compound	symmetry	system	functional	remark	calculated bandgap energy [eV]	measured
CsZn4P3	P4/mmm	-	HSEsol	-	0.79	-
Tl2ZnGeTe4	I-42m	-	HSE06	-	0.70	-
Zn3Bi2 intermetallic	Ia-3	non-spin-polarized	r2SCAN	-	0.00	-
Pr2Ti2O5S2	I4/mmm	-	HSE06	4f levels left out	2.05	-
niobium beryllium aluminum hydride (NbBeAlH8)	P-42m	-	HSE06	-	0.00	-
CaGeSiO5	C2/c	-	r2SCAN	-	4.56	-
B1 KCl	-	-	an optimally tuned hybrid	-	9.22	band gap = 8.5 eV
CsMnFeTe3	C2/m	-	r²SCAN+rVV10	-	0.84	-
B9O	C2/m	-	r2SCAN	-	2.48	-
rubidium lead chloride (RbPbCl3)	P4/mbm	-	HSE06	-	3.04	-
rubidium thallium sulfide (RbTlS)	C2/m	-	PBEsol	-	1.63	-
K2Ba4S5	P-3m1	-	HSE06	-	3.38	-
LaPtSn intermetallic	P63/mmc	-	PBE	-	0.00	-
Cs2Pt3Te2O12	C2/m	-	HSE06	-	2.73	-
CoNi7 intermetallic	P4/mmm	-	r2SCAN	-	0.00	-
NaMg2TlBi2 intermetallic	P4mm	-	HSE06	-	0.46	-